Calculations on rhombohedral Si2CGe [R3m] with HSE06 hybrid DFT yield a volume per atom of 15.1 Å³ per atom.
Calculations on cubic aluminum vanadate [F-43m] with r2SCAN meta-GGA yield a volume per atom of 21.0 Å³ per atom.
With PET-OMat-S (machine-learned potential), we obtain for Ti3Pt4 [I4/mmm] a volume per atom of 16.1 Å³ per atom.
Calculations on orthorhombic ZnBe4S2Se3 [Imm2] with PET-MAD-S 1.6 (machine-learned potential) yield a volume per atom of 17.0 Å³ per atom.
With HSEsol, we obtain for rhombohedral silver indium tin antimonide Ag2InSnSb2 [R3m] (-2.25% axial strain in the [0001] direction) a volume per atom of 24.7 Å³ per atom.
With r2SCAN+rVV10, we obtain for tetragonal ordered HgS0.5Te0.5 [P-4m2] a volume per atom of 30.2 Å³ per atom.
With HSE06 hybrid DFT, we obtain for tetragonal lead diselenide [I4/mcm] a volume per atom of 27.1 Å³ per atom.
With HSE06 hybrid DFT, we obtain for hexagonal calcium copper bismuth arsenide Ca2Cu2BiAs [P-6m2] a volume per atom of 22.7 Å³ per atom.
Calculations on CaBiBS4 [C2/m] with DFT (PBEsol) yield a volume per atom of 22.5 Å³ per atom.
Calculations on Mg2Hg2Zn3Te7 [R3m] with r2SCAN meta-GGA yield a volume per atom of 32.0 Å³ per atom.
Calculations on hexagonal molybdenum phosphide [P63/mmc] with r2SCAN-L yield a volume per atom of 14.6 Å³ per atom. As measured, MoP (P-6m2) has a volume of 14.35 Å³/atom (diffraction).
Calculations on orthorhombic indium niobate [Cmmm] with DFT (PBEsol) yield a volume per atom of 12.3 Å³ per atom. In the lab, InNbO4 (P2/c) shows a volume of 11.96 Å³/atom (diffraction).
Calculations on monoclinic Fe2As2O7 [C2/m] with DFT (PBEsol) yield a volume per atom of 11.9 Å³ per atom.
Calculations on rhombohedral SnGe4SSe4 [R3m] (-2% axial strain in the [0001] direction) with DFT-LDA (remark: doubtful: it relaxed to a cell whose proportions differ from the given one's by over 8%) yield a volume per atom of 21.6 Å³ per atom.
With DFT (PBEsol), we obtain for cubic ZrPdNiSn intermetallic [F-43m] a volume per atom of 16.4 Å³ per atom.
With HISS, we obtain for VRuCu2 [P4/mmm] a volume per atom of 12.3 Å³ per atom.